Simulation summary

SrPbZr2O6 (Pmm2, #25), at the lattice parameters of CaPbZr2O6 by HSE06@PBE → computed smallest direct gap 4.990 eV
LaYSc2O6 (P-6m2, #187), uniaxial [1-100] strain of +3% by DFT-PBE → computed smallest direct gap 3.151 eV
GeSi3C4 (Cm, #8), sheared by +4.5% between the [001] and [010] axes by DFT-PBEsol → computed smallest direct gap 2.542 eV
MoS2, sheet, isotropic in-plane strain of +0.8% by HSE06@PBE → computed smallest direct gap 2.216 eV
Ga3AlN4 (Amm2, #38) by GW (G₀W₀@PBE) → computed smallest direct gap 3.369 eV [lab value: Ga3AlN4 (alloy, P63mc): band gap = 3.95 eV (film, 106 nm, 300 K, spectroscopic ellipsometry)]
TiGeSi2N4O2 (P1, #1), uniaxial [010] strain of +2.4% by DFT-PBEsol → computed smallest direct gap 2.815 eV
SnGeSi2O8 (Pm, #6) by DFT-PBE → computed smallest direct gap 2.028 eV
Tl2In2IClBr2 (P4mm, #99) by DFT-PBEsol → computed smallest direct gap 1.456 eV